Simulation summary

Mg2HfZrN4 (P2/m) (-1% biaxial strain in the (001) plane) was studied in PET-OMAD-S+D3(BJ) (machine-learned potential), where its volume per atom equals 10.7 Å^3/atom.
C<sub>10</sub>H<sub>4</sub>Cl<sub>2</sub>N<sub>2</sub>S (P-1, triclinic) (under 6 GPa pressure) was studied in r2SCAN+D3(BJ), where its volume per atom equals 10.1 Å^3/atom. When C10H4Cl2N2S (P-1) at ambient pressure is measured, the volume is 13.25 Å³/atom (299 K, diffraction).
PdNiGe (P4/nmm, tetragonal) was studied in vdW-DF2, where its volume per atom equals 15.3 Å^3/atom.
gamma-magnesium hydride was studied in PET-OMat-S (machine-learned potential), where its volume per atom equals 10.0 Å^3/atom. Experimentally, MgH2 (P42/mnm) has a volume of 10.27 Å³/atom (diffraction).
Within SevenNet-l3i5 (machine-learned potential), MgBi<sub>2</sub>O<sub>6</sub> (P4<sub>2</sub>/mnm, tetragonal) (-1.5% [110] uniaxial strain) is found to have a volume per atom of 13.3 Å^3/atom.
PbMgS<sub>2</sub> (R-3m, rhombohedral) (under 1.5 GPa pressure) was studied in PET-OMat-S (machine-learned potential), where its volume per atom equals 21.8 Å^3/atom.
Within r2SCAN, LiRhSi<sub>2</sub> (P4/nmm, tetragonal) is found to have a volume per atom of 14.5 Å^3/atom.
Within HSE06, ordered PbS<sub>0.25</sub>Te<sub>0.75</sub> (P4/mmm, tetragonal) (+2% [001] uniaxial strain) is found to have a volume per atom of 33.3 Å^3/atom.
Hf<sub>6</sub>FeGa<sub>2</sub> (P-62m, hexagonal) (under 8 GPa pressure) was studied in r2SCAN, where its volume per atom equals 17.9 Å^3/atom.
Within PBEsol, Sr<sub>2</sub>CdPBi (P4/mmm, tetragonal) is found to have a volume per atom of 32.3 Å^3/atom.
NaTbO<sub>2</sub> (R-3m, rhombohedral) was studied in MACE-MPA-0 (machine-learned potential), where its volume per atom equals 14.4 Å^3/atom.
Within PBEsol, In<sub>2</sub>ZnN (Cmcm, orthorhombic) is found to have a volume per atom of 16.7 Å^3/atom.
SnPtNi<sub>6</sub> (P4/mmm, tetragonal) was studied in PBEsol, where its volume per atom equals 12.0 Å^3/atom.
OsNi<sub>6</sub>Cu (P4/mmm, tetragonal) was studied in MACE-MPA-0 (machine-learned potential), where its volume per atom equals 11.5 Å^3/atom.
Within r2SCAN, CSi<sub>7</sub> (P-4m2, tetragonal) (-1.5% [110] uniaxial strain) is found to have a volume per atom of 17.2 Å^3/atom.
Sr<sub>2</sub>AlBiO<sub>6</sub> (I4/m, tetragonal) was studied in PBEsol, where its volume per atom equals 12.5 Å^3/atom.
ZnV<sub>2</sub>Se<sub>4</sub> (C2/m, monoclinic) (+1.5% (001) biaxial strain) was studied in r2SCAN, where its volume per atom equals 18.9 Å^3/atom.
Si<sub>2</sub>C<sub>3</sub> (Imm2, orthorhombic) was studied in rev-vdW-DF2, where its volume per atom equals 10.4 Å^3/atom.
TlNbOBr<sub>4</sub> (C2, monoclinic) (-0.8% (010) biaxial strain) was studied in rev-vdW-DF2, where its volume per atom equals 26.8 Å^3/atom.
gadolinium trihydride (GdH<sub>3</sub>) (P6<sub>3</sub>/mmc, hexagonal) was studied in mBEEF, where its volume per atom equals 10.1 Å^3/atom. Experimentally, GdH3 (P-3c1) has a volume of 10.13 Å³/atom (diffraction).
Ti<sub>7</sub>Te (Fm-3m, cubic) (under 3 GPa pressure) was studied in SevenNet-0 (machine-learned potential), where its volume per atom equals 17.3 Å^3/atom.
antiperovskite Ca<sub>3</sub>SnO was studied in WC, where its volume per atom equals 21.8 Å^3/atom. In the lab, it shows a volume of 22.59 Å³/atom (diffraction).
Within HSE06+D3, Zr<sub>2</sub>SnS<sub>6</sub> (P-3m1, trigonal) (-1.2% (0001) biaxial strain) is found to have a volume per atom of 22.8 Å^3/atom.
Within r2SCAN, spinel nickel germanate is found to have a volume per atom of 9.9 Å^3/atom.